Computed values

According to PBE, Zr<sub>3</sub>Nb<sub>3</sub>SnSb (R3, rhombohedral) has a V/N of 20.7 Å3/atom.
At the PBE level, ordered PbS<sub>0.5</sub>Se<sub>0.5</sub> (P4/mmm, tetragonal) shows a V/N of 28.6 Å3/atom.
At the PBEsol level, InAlAsP (Pmm2) shows a V/N of 24.0 Å3/atom.
At the PET-OMat-S (machine-learned potential) level, Pb<sub>3</sub>CGe<sub>2</sub> (P3m1, trigonal) shows a V/N of 28.7 Å3/atom.
At the AM05 level, B<sub>4</sub>NP<sub>2</sub>As (Amm2, orthorhombic) (8 GPa) shows a V/N of 10.2 Å3/atom.
At the r2SCAN level, ordered Ta<sub>0.6</sub>Nb<sub>0.4</sub>C (C2/m, monoclinic) (under uniaxial strain of -1% in the [010] direction) shows a V/N of 11.1 Å3/atom.
According to LDA, SnPbSeTe (P4/mmm, tetragonal) (under uniaxial strain of +3% in the [001] direction) has a V/N of 29.7 Å3/atom.
According to PBEsol, Li<sub>4</sub>SrSe<sub>2</sub>I<sub>2</sub> (P4/mmm, tetragonal) (under uniaxial strain of +2% in the [110] direction) has a V/N of 27.7 Å3/atom.
According to GFN1-xTB (tight binding), AlB<sub>3</sub>N<sub>4</sub> (Amm2, orthorhombic) (1 GPa) (remark: doubtful: it relaxed to a cell whose proportions differ from the given one's by over 8%) has a V/N of 11.1 Å3/atom.
At the PET-OMat-S (machine-learned potential) level, Pt<sub>2</sub>Cu<sub>3</sub> (R-3m, rhombohedral) shows a V/N of 13.6 Å3/atom.
At the PBEsol level, PtSTe (Cm, monoclinic) (under uniaxial strain of +3% in the [010] direction) shows a V/N of 21.6 Å3/atom.
At the PBE level, ordered Mg<sub>0.25</sub>Hg<sub>0.25</sub>Zn<sub>0.5</sub>S (P3m1, trigonal) (P3m1 ordering, 20% unlike pairs) shows a V/N of 22.5 Å3/atom.
At the PBEsol level, PtCuAl<sub>2</sub> (P4mm, tetragonal) shows a V/N of 14.2 Å3/atom.
At the WC level, Cd<sub>2</sub>ZnF<sub>6</sub> (P-3m1, trigonal) shows a V/N of 12.1 Å3/atom.
At the PET-OMat-S (machine-learned potential) level, In3P2As (I-4m2) (+0.8% biaxial strain in the (100) plane) shows a V/N of 27.8 Å3/atom.
According to LAK, EuO (Fm-3m) (-1% uniaxial strain along [111]) has a V/N of 16.7 Å3/atom. Measurements on unstrained EuO (Fm-3m) find a volume of 17.01 Å³/atom (diffraction).
According to PBE, Nb<sub>2</sub>C (niobium subcarbide) (P-3m1, trigonal) has a V/N of 14.1 Å3/atom.
At the PBEsol level, wurtzite GaN (P63mc) (at 8 GPa) shows a V/N of 10.9 Å3/atom. Experimentally, GaN (P63mc) at ambient pressure has a volume of 11.52 Å³/atom (diffraction).
According to PBE, Li2TaNbO6 (P4/m) (at 8 GPa) has a V/N of 11.0 Å3/atom.
At the MACE-MPA-0 (machine-learned potential) level, L12 LaSn3 (Pm-3m) shows a V/N of 27.7 Å3/atom. In experiments on it, the volume is 27.17 Å³/atom (diffraction).
At the PBEsol level, Cd6PAs3 (R-3m) shows a V/N of 24.9 Å3/atom.
At the PET-MAD-S 1.6 (machine-learned potential) level, Mg3S2Se (P-6m2) shows a V/N of 18.9 Å3/atom.
According to PET-OMAD-S (machine-learned potential), Sn4S5Se3 (Cm) (-4.5% biaxial strain in the (100) plane) has a V/N of 22.8 Å3/atom.
At the PBE level, B2 ScAl shows a V/N of 19.3 Å3/atom.